1. antiperovskite Lu3AlC: GGA-PBEsol E_form -0.5 eV atom⁻¹
2. KNaLiVTe4 (space group I-4): r²SCAN electron effective mass 0.90 m0
3. Ti4GaC2P (space group P-6m2): PET-OMat-S (machine-learned potential) lowest q = 0 optical phonon frequency ν_opt (minus sign if imaginary) 103.7 cm-1
4. copper aluminum ditelluride (space group Pm), at a pressure of 0.5 GPa: rVV10 (remark: without LO-TO splitting) highest-frequency Γ mode without LO–TO splitting 324 cm-1
5. Rb2Li2MgZnSe4 (space group C222): r²SCAN mass per unit volume 3.870 g/cc, average distance from each atom to its closest neighbor 2.749 Å, lattice parameter along the a axis 5.973 Å, b-axis lattice constant 14.20 Å, c-axis lattice parameter 5.975 Å, average bond length from Zn to its 4 closest atoms 2.512 Å
6. MgHgZn3S3Te2 (space group Cm): HSE E_form -0.8 eV atom⁻¹
7. intermetallic ZrCuSn (space group P-6m2): r²SCAN average volume per atom 19 Å³/atom
8. CdO (space group Fm-3m), -2.25% biaxial strain in the (110) plane: r²SCAN energy relative to the unstrained structure 9.025 meV/atom, average of the two in-plane principal stresses (tension taken as positive) -4.978 GPa, electronic density of states near the Fermi level (within about 0.2 eV) 0.035 states/eV per atom
9. indium gallium aluminum phosphide In3Ga2AlP6 (space group Pmm2): B3PW91 calculated VBM–CBM gap 2.4 eV
10. yttrium gallium hydride YGaH6 (space group R-3m), +2% (0001) biaxial strain: LAK electronic density of states near the Fermi level (within about 0.2 eV) 0.049 states/eV per atom
11. intermetallic MgZnZr2Bi2 (space group Imma): LDA (VWN) calculated VBM–CBM gap 0.0 eV
12. InGa5As6 (space group P31m), -3% uniaxial strain along [11-20]: MACE-MPA-0 (machine-learned potential) lowest q = 0 optical phonon frequency ν_opt (minus sign if imaginary) 55.22 cm-1
13. intermetallic WCu2 (space group P6/mmm), constrained to the TiCu2 lattice: GGA-PBEsol lowest q = 0 optical phonon frequency ν_opt (minus sign if imaginary) 63.42 cm-1, phonon resistivity ρph perpendicular to c at T = 300 K 32.78 μΩ·cm, phonon-limited electrical resistivity ρc at 300 K 18.36 μΩ·cm, dimensionless electron–phonon coupling λel-ph 0.480, mean free path le of conduction electrons at 300 K 3.978 nm
14. In2Ga2AsP3 (space group P3m1), constrained to the In2Al2AsP3 lattice: HSE (remark: without LO-TO splitting) highest-frequency Γ mode without LO–TO splitting 370 cm-1
15. In2AlAsSb2 (space group P3m1), +1% biaxial strain in the (0001) plane: LC-ωPBE average volume per atom 30 Å³/atom
16. cadmium mercury beryllium sulfide CdHg2BeS4 (space group Cm): MACE-MPA-0 (machine-learned potential) lowest q = 0 optical phonon frequency ν_opt (minus sign if imaginary) 23.91 cm-1
17. iridium oxide (space group P42/mnm), under uniaxial strain of -2% in the [110] direction: HSE electronic density of states near the Fermi level (within about 0.2 eV) 0.375 states/eV per atom
18. Cu2SiS3 (space group Imm2): DFT-LDA average volume per atom 17 Å³/atom
19. CaY2P (space group R-3m): N12 electronic density of states near the Fermi level (within about 0.2 eV) 1.082 states/eV per atom, avg. Fermi velocity vF 2.255 10⁵ m/s
20. CrTiSiC3 (space group P3m1): HSE average volume per atom 12 Å³/atom
21. rutile germania (space group P42/mnm): r²SCAN average volume per atom 9 Å³/atom; vs expt.: volume 9.26 Å³/atom (diffraction)
22. intermetallic IrRh (space group P-6m2): DFT-LDA electronic density of states near the Fermi level (within about 0.2 eV) 1.342 states/eV per atom, avg. Fermi velocity vF 4.476 10⁵ m/s
23. RhPt2Al2 (space group P-3m1): SevenNet-l3i5 (machine-learned potential) (remark: without LO-TO splitting) highest-frequency Γ mode without LO–TO splitting 325 cm-1
24. manganese chromium selenide MnCr2Se4 (space group P-1): DFT-LDA largest local magnetic moment (spin contribution) 4.187 Bohr magnetons